Computed values

Q: What does GGA-PBEsol give for dinickel silicide(111) surface [Fm-3m, cubic] (film thickness 6.1 Å)?
A: The density of states N(E) averaged over approximately EF ± 0.2 eV is 0.315 states/eV per atom.

Q: What does r2SCAN+rVV10+SOC give for Sn(Bi) in YTl2BiS4 [P2/m, monoclinic] (1 of 4 replaced)?
A: The substitutional energy is 0.02 eV.

Task: estimate the HSE06@PBE result for a sheet of CdCl2 [R-3m] (3 layers).
Answer: theoretical band-gap energy 5.01 eV
Experiment gives bulk CdCl2 (R-3m) a band gap of 6.4 eV (single crystal, near-normal-incidence reflectance).

Task: estimate the HSE result for HgZn2S2Se(11-20) surface [R3m, rhombohedral] (film thickness 7.9 Å).
Answer: theoretical band-gap energy 2.36 eV

Q: What does WC give for MnNi2Zn(100) surface [I4/mmm, tetragonal] (film thickness 3.7 Å)?
A: The workfunction is 4.25 eV.

Task: estimate the HSE06+D3(BJ) result for Ta3WS7Se [Cm, monoclinic].
Answer: density of states N(E) averaged over approximately EF ± 0.4 eV 0.413 states/eV per atom

Q: What does GW (G₀W₀@r2SCAN) give for Pb10Mg2Te5Se6S [I4mm, tetragonal]?
A: The theoretical band-gap energy is 0.58 eV.

Q: What does HSE give for Hf4SnGe(101) surface [P4/mcc, tetragonal] (film thickness 8.4 Å)?
A: The theoretical band-gap energy is 0.00 eV.

Q: What does r²SCAN give for Ti substituting for Sc in ScZr3O [Pm-3m] (1 in 8)?
A: The a-axis lattice constant is 4.541 Å, the average bond length at the dopant site (12 nearest neighbors) is 3.158 Å and the change in cell volume per atom is -0.611 %.

Task: estimate the DFT-LDA result for V3Mo3Sb2(10-10) surface [R32, rhombohedral] (film thickness 6.1 Å) (remark: doubtful: it includes the strain energy of another functional's geometry).
Answer: surface energy σ 2.49 J m⁻²

Q: What does r2SCAN+rVV10 give for V(N)^{×} (site 8 of 8) in In2GaAl5N8 [Cm, monoclinic] (supercell size: 32 atoms, reference: pure elements)?
A: The ΔEf is 4.98 eV.

Task: estimate the vdW-DF-cx result for In(Ti) in HfTiSe3Te [P21/m, monoclinic] (1 of 4 replaced) (remark: doubtful: the average over energy may be far from the value at the Fermi level itself, and can even change the other way).
Answer: density of states N(E) averaged over approximately EF ± 0.4 eV 0.285 states/eV per atom

Q: What does SevenNet-0 (machine-learned potential) give for a neutral Ge vacancy in Hf2SnGeO8 [Pmmm] (48-atom cell, from the pure elements)?
A: The ΔEf is 9.29 eV.

Q: What does TM give for Mo(V) in Zr2V3Ir [R-3m, rhombohedral] (1 of 12 replaced) (remark: doubtful: the average over energy may be far from the value at the Fermi level itself, and can even change the other way)?
A: The density of states N(E) averaged over approximately EF ± 0.4 eV is 0.836 states/eV per atom.

Task: estimate the HSE result for V(B)^{×} (site 1 of 2) in Ga4B2As5Sb [P3m1, trigonal] (supercell of 36 atoms) (remark: doubtful).
Answer: total spin magnetic moment of the cell 0.500 Bohr magnetons and maximum site-projected spin moment 0.078 Bohr magnetons

Q: What does HSE give for Se substituting for Te in Hf6NiTe2 [P31m] (1 in 6)?
A: The substitutional energy is -0.44 eV.

Task: estimate the r2SCAN+D3(BJ) result for Sn(In) (4-fold site) in In3AlSe6 [Cm, monoclinic] (1 of 12 replaced).
Answer: a-axis lattice constant 6.830 Å, cell parameter along the b axis 3.930 Å, lattice parameter c 19.28 Å, average bond length at the dopant site (4 nearest neighbors) 2.711 Å and change in cell volume per atom -0.703 %

Task: estimate the DFT-LDA result for NbVCrCo [I4/mmm].
Answer: theoretical band-gap energy 0.00 eV

Task: estimate the HSE result for Ca(Sr) in SrPdSb [I41md, tetragonal] (1 of 10 replaced).
Answer: density of states N(E) averaged over approximately EF ± 0.4 eV 0.355 states/eV per atom

Q: What does GGA-PBEsol give for Au4CuGa(010) surface [Cmmm, orthorhombic] (film thickness 16.3 Å)?
A: The workfunction is 4.98 eV.

Q: What does HSE give for a (001) film of Ba3Pd3Cu (about 15 Å thick (on the ordered crystal's own axes), with Rh for the outermost Pd)?
A: The density of states N(E) averaged over approximately EF ± 0.2 eV is 0.380 states/eV per atom.

Q: What does GGA-PBEsol give for Ni10Au2In3Co [Pmmm]?
A: The Voigt-Reuss-Hill Poisson ratio ν_VRH is 0.329, the isotropic aggregate VP is 4.949 km/s, the polycrystalline transverse sound velocity is 2.496 km/s and the Debye temperature (elastic) is 355.1 K.

Task: estimate the rVV10 result for Te(S)^{×} (site 1 of 7) in Nb2W2S7Te [P3m1, trigonal] (supercell of 36 atoms).
Answer: density of states N(E) averaged over approximately EF ± 0.4 eV 0.454 states/eV per atom

Q: What does HSE give for a sheet of stannous chloride [C2/m, monoclinic] (number of layers: 2)?
A: The theoretical band-gap energy is 3.36 eV.
Experiment gives bulk SnCl2 (Pnma) a band gap of 3.9 eV.

Q: What does r²SCAN give for CdHgSTe [Pm, monoclinic]?
A: The theoretical HOMO-LUMO gap is 0.058 eV.

Q: What does GGA-PBEsol give for TiCo6Sn6 [P6/mmm, hexagonal]?
A: The bulk modulus B0 is 156 GPa.

Q: What does HSE give for PdSn4(100) surface [P4/nbm, tetragonal] (film thickness 12.9 Å) (remark: doubtful: it includes the strain energy of another functional's geometry)?
A: The surface energy σ is 0.71 J m⁻².

Task: estimate the HSEsol result for Ba2Au2Sn(100) surface [Immm, orthorhombic] (film thickness 7.1 Å) (remark: doubtful).
Answer: density of states N(E) averaged over approximately EF ± 0.2 eV 0.405 states/eV per atom

Q: What does OFR2 give for Ca2Co2BC [Imma, orthorhombic] (remark: doubtful: it includes the strain energy of another functional's geometry)?
A: The E_f is -0.29 eV per atom.

Task: estimate the SevenNet-0 (machine-learned potential) result for AcZn2VN4 [I-42m, tetragonal].
Answer: E_f -0.71 eV per atom

Task: estimate the v2-sregTM result for a neutral Sb vacancy in Ti5Ge2Sb [I4/mcm] (32-atom cell).
Answer: density of states N(E) averaged over approximately EF ± 0.4 eV 1.128 states/eV per atom

Q: What does BEEF-vdW give for Ta3MoW4B4 [Amm2, orthorhombic] (remark: doubtful: it includes the strain energy of another functional's geometry)?
A: The E_f is -0.41 eV per atom.